Calculated properties

Si5NbAl2C4 (P3m1) was studied in PET-OMAD-S (machine-learned potential), where its lowest optical phonon frequency at Γ (imaginary shown as negative) equals -26.92 cm-1.
Within GW (G0W0@r2SCAN), Cd2Be3S3Se2 (Imm2) is found to have a calculated smallest direct gap of 3.002 eV.
Within PET-OMat-S (machine-learned potential), Ti2PdAg (Fm-3m) (remark: doubtful: the cell is unstable against strain in DFT) is found to have a C11 of 112.6 GPa, a C12 of 123.1 GPa and a C44 of 41.04 GPa.
Within DFT-PBEsol, Ba5Bi4 (Cmce) (at 1 GPa) is found to have a calculated E_gap of 0.00 eV.
Within DFT-PBEsol, Mn3CuAl4 (Pmmm) (-2.4% biaxial strain in the (001) plane) is found to have a volume per atom of 12.0 Å³ per atom.
Within DFT-PBEsol, PtPdHgIn (Pmmm) (at 8 GPa) is found to have a volume per atom of 16.4 Å³ per atom.
Within BLYP, Si13C (Imm2) (at 15 GPa) is found to have a calculated E_gap of 0.00 eV.
Within DFT-r2SCAN, In5CuSe6S2 (R3m) is found to have a density ρ of 5.660 g/cm³, an average nearest-neighbour interatomic distance of 2.539 Å, a lattice parameter a of 7.882 Å, a cell parameter along the c axis of 19.23 Å and a mean first-shell distance at the In site of 2.710 Å.
Ga2Al2PSb3 (C2) was studied in DFT-PBEsol, where its lowest optical phonon frequency at Γ (imaginary shown as negative) equals 62.41 cm-1.
Within r2SCAN+rVV10, TiMn2S6 (C2/m) (at 4 GPa) is found to have a mean density of states in a window of roughly ±0.2 eV centred on E_F of 0.096 states/eV per atom, a near-E_F spin polarization of -1.07 % and a max. atomic spin moment m_s of 3.043 μB.
Within r2SCAN+D3(BJ), In4Te2SeS (R3m) (+2.25% biaxial strain in the (0001) plane, other dimensions held) is found to have an E(ε) − E(0) of 7.997 meV atom⁻¹ and a mean in-plane stress (negative in compression) of 1.712 GPa.
Within DFT-PBEsol, CuCo2Al3 (I4/mmm) (+2.25% shear strain between [100] and [001]) is found to have a mean density of states in a window of roughly ±0.4 eV centred on E_F of 0.506 states/eV per atom, an E(ε) − E(0) of 2.521 meV atom⁻¹ and a shearing stress of 3.046 GPa.
Within SevenNet-0 (machine-learned potential), CaRhCoSnSi (Imm2) is found to have an incompressibility of 88 GPa.
CrSn12 (Im-3) was studied in AM05, where its mean density of states in a window of roughly ±0.4 eV centred on E_F equals 0.555 states/eV per atom, its near-E_F spin polarization equals 2.96 % and its max. atomic spin moment m_s equals 3.383 μB.
MnCoPd2Ni2 (P2/m) (+1.5% uniaxial strain along [010], other dimensions held) was studied in DFT-HSE06, where its magnetic moment per atom equals 1.52 μB per atom.
Within DFT-PBEsol, Mg2NiO4 (Imma) is found to have a ΔH_f of -1.91 eV atom⁻¹.
Within DFT-PBEsol, AgBC4P4 (P-43m) (remark: doubtful) is found to have a harmonic mean of the directional hole effective masses of 1.327 mₑ.
Measurements on CdTiO3 (Pnma) find a band gap of 2.8 eV (powder, diffuse reflectance). orthorhombic perovskite cadmium titanate (Pnma) was studied in evGW0@r2SCAN, where its calculated smallest direct gap equals 3.849 eV and its median photon energy hν for optical transitions equals 7.111 eV.
CoPt3Al2 (P4mm) (on the lattice of CoNi3Al2) was studied in DFT-PBEsol (remark: doubtful), where its near-E_F spin polarization equals -31.02 % and its max. atomic spin moment m_s equals 0.670 μB.
Within PET-OMAD-S+D3(BJ) (machine-learned potential), C14H24Si2 (C2/m) is found to have a ΔH_f of -0.10 eV atom⁻¹.
Within rVV10, C18H12BrN3O3 (P-1) is found to have a volume per atom of 10.1 Å³ per atom.
FeIrPtGa (F-43m) was studied in SevenNet-0 (machine-learned potential), where its ΔH_f equals -0.30 eV atom⁻¹.
Within optB88-vdW, C12H16Cl2AuN4O2 (P-1) (at 4 GPa) is found to have a calculated E_gap of 0.00 eV.
Within r2SCAN+rVV10, Cd3STe2 (Imm2) (-2% biaxial strain in the (001) plane) (remark: doubtful) is found to have a harmonic mean of the directional hole effective masses of 0.223 mₑ.